{"compound": "Pb2GeSn", "space_group": "R3m", "method": "DFT (PBE)", "elastic stiffness constant C33 [GPa]": 55.51, "elastic stiffness constant C44 [GPa]": 12.58}
{"compound": "NbWV2S8", "space_group": "P-6m2", "system": "no spin", "method": "PBE+D3(BJ)", "calculated band gap [eV]": 0.00}
{"compound": "4H-SiC", "space_group": "P63mc", "system": "-2.4% biaxial strain in the (0001) plane", "method": "EDIP (force field)", "remark": "without LO-TO splitting", "maximum zone-center phonon frequency (no LO-TO splitting) [cm-1]": 1124, "observed": "unstrained SiC (3-layer polytype, F-43m): highest zone-centre phonon 795 cm⁻¹ (Raman)"}
{"compound": "AgPt2SbO4", "space_group": "Immm", "method": "DFT (PBEsol)", "near-Fermi-level density of states (DOS, window half-width ≈ 0.2 eV) [states/eV per atom]": 0.822}
{"compound": "ReFePt4Ga2", "space_group": "R-3m", "method": "PET-OMat-S (machine-learned potential)", "enthalpy of formation [eV per atom]": -0.07}
{"compound": "KLaZr2O6", "space_group": "P4/mmm", "method": "r2SCAN meta-GGA", "calculated direct band gap [eV]": 3.790}
{"compound": "Ti4InAlN2", "space_group": "P-6m2", "system": "-2.4% biaxial strain in the (11-20) plane", "method": "PET-OMAD-S (machine-learned potential)", "E_strain [meV per atom]": 14.89, "average in-plane stress (tensile positive) [GPa]": -7.619}
{"compound": "Sr2CaMoO6", "space_group": "Fm-3m", "system": "at 4.5 GPa", "method": "DFT (PBE)", "lowest Γ-point phonon frequency excluding acoustic modes (imaginary reported as negative) [cm-1]": -191.0}
{"compound": "CdSb-type ZnSb", "method": "r2SCAN meta-GGA", "remark": "without LO-TO splitting", "maximum zone-center phonon frequency (no LO-TO splitting) [cm-1]": 196, "observed": "highest zone-centre phonon 195 cm⁻¹ (orthorhombic, single crystal, infrared reflectivity)"}
{"compound": "Ti3Ru2Al3", "space_group": "Pmm2", "system": "+0.8% uniaxial strain along [100]", "method": "r2SCAN meta-GGA", "magnetization M [Bohr magnetons per atom]": 0.21}
{"compound": "InAl2P3", "space_group": "P3m1", "system": "at 4 GPa", "method": "GLLB-SC", "calculated band gap [eV]": 2.18}
{"compound": "K3Cl2I", "space_group": "P-6m2", "system": "at 8 GPa", "method": "r2SCAN meta-GGA", "calculated band gap [eV]": 4.03}